Simulation summary

When the half-Heusler YAuSn (1 1 0) surface in F4̄3m (4.7 Å thick layer) is calculated with HSE06@PBE, the IP is 3.81 eV.
We ran DFT (PBEsol) on the (100) surface of Sr2Ca2Bi2O in Imm2 (9.6 Å film) and found that its IP is 2.97 eV.
We ran DFT (PBEsol) on the (111) surface of α-Sn in Fd-3m (7.5 Å film, hydrogen-capped) and found that its IP is 4.67 eV.
When the ordered Sc₀.₇₅Al₀.₂₅N (0 1 0) surface in C2/m (6.2 Å thick layer) is calculated with HSEsol, the IP is 4.10 eV.
When the ordered NbAs₀.₅P₀.₅ (0 1 0) surface in Imm2 (3.4 Å thick layer) is calculated with revPBE, the IP is 4.73 eV.
We ran PBE+D3 on the GaAlO₃ (112̄0) surface in R3c (4.9 Å thick layer) and found that its IP is 6.76 eV.
We ran DFT (PBE) on the Ca₄Sb₂Se (112̄0) surface in P6̄m2 (7.4 Å thick layer) and found that its IP is 3.25 eV.
We ran DFT (r2SCAN) on the (11-20) surface of CaAlAs in P3m1 (5.9 Å film) and found that its IP is 3.96 eV.
When Sb substituting for P in a sheet of P (under +0.8% of biaxial strain in its plane, 3.12% Sb) is calculated with PBE+D3 (remark: doubtful), the IP is 4.95 eV.
When a 2D slab of tolbachite (copper(II) chloride) (1-layer) is calculated with DFT (PBE), the IP is 6.60 eV.
When the CdSnTe₂ (112̄0) surface in R3̄m (8.9 Å thick layer) is calculated with DFT (PBE), the IP is 4.60 eV.
We ran DFT (PBE) on a neutral Se-site vacancy (site 3 of 6) in a sheet of Bi₃SbSe₆ (20-atom simulation cell) and found that its IP is 4.92 eV.
When the ordered Ge₀.₅Si₀.₅O₂ (0 0 1) surface in P2₁/c (9.4 Å thick layer) is calculated with DFT (r2SCAN), the IP is 7.45 eV.
When the ordered InP₀.₈As₀.₂ (1 0 0) surface in Imm2 (6.4 Å thick layer) is calculated with HSE06@PBE, the IP is 5.54 eV.
We ran r2SCAN+D3(BJ) on a sheet of Cd2PCl in P3m1 (1 layer) (remark: doubtful) and found that its IP is 4.40 eV.
When a thin (110)-oriented layer of ZnSe (zinc selenide) (ca. 10 Å thick) is calculated with PBE+D3, the IP is 5.69 eV.
When the ordered AlP₀.₅As₀.₂₅Sb₀.₂₅ (112̄0) surface in R3m (6.1 Å thick layer) is calculated with hybrid DFT (HSE06), the IP is 5.56 eV.
We ran PW91 on a thin (100)-oriented layer of ordered Zr₀.₅Ti₀.₅O₂ (ca. 10 Å thick) and found that its IP is 6.42 eV.
We ran rev-vdW-DF2 on a 2D slab of HfSn₂S₅Se in Cm (1-layer) (remark: doubtful) and found that its IP is 6.48 eV.
We ran DFT (LDA) on a 2D slab of ordered MoSe₁.₅Te₀.₅ in Cm (2L) (remark: doubtful) and found that its IP is 4.68 eV.
When the (010) surface of TiGeO4 in Cmmm (9.8 Å film) is calculated with LAK, the IP is 7.83 eV.
Experimentally, Sb2Se3 (orthorhombic, Pbnm setting, Pnma) has an ionisation energy of 5.13 eV ((100) face, XPS valence band edge and secondary electron cut-off). When a sheet of Sb2Se3 in Pnma (2 layers) is calculated with HSE03, the IP is 5.25 eV.
When a 2D slab of Bi₂InSbTe₃Se₃ in Cm (2L) is calculated with DFT (LDA) (remark: doubtful), the IP is 5.42 eV.
When the (11-20) surface of Al2PAs in R3m (13.8 Å film) is calculated with HSE06@PBE, the IP is 5.90 eV.